Calculated properties

With GGA-PBE, we obtain for CeRbTe<sub>2</sub> [No. 166] a highest magnetic moment on any atom of 1.02 μB, a saturation magnetic polarisation J<sub>s</sub> of 0.07 T and an E(lowest non-FM order) − E(FM) of 0.0 meV per magnetic atom.
Calculations on Au<sub>5</sub>Rb [No. 191] with r²SCAN yield a cell volume per atom of 22 Å3/atom. As measured, it has a volume of 21.30 Å³/atom (diffraction).
With r2SCAN+U, we obtain for CrF<sub>4</sub>InRb [No. 66] a total magnetic moment per atom of 0.0 μB per atom.
Calculations on Cl<sub>2</sub>I<sub>2</sub>MnTi [No. 164] with r2SCAN+U+rVV10 yield an enthalpy of formation of -1.3 eV/atom.
Calculations on CaY2Se4 [P2/m] with r²SCAN yield an electronic part of the relative permittivity at the r²SCAN level of 5.89.
With r²SCAN, we obtain for nepheline (NaAlSiO4) [P63] a total magnetic moment per atom of 0.0 μB per atom.
Calculations on AsMnO<sub>4</sub> [No. 109] with r2SCAN+rVV10 yield a total magnetic moment per atom of 0.7 μB per atom.
Calculations on As<sub>2</sub>K<sub>2</sub>Ni [No. 63] with r2SCAN+rVV10 yield a calculated energy band gap of 0.3 eV.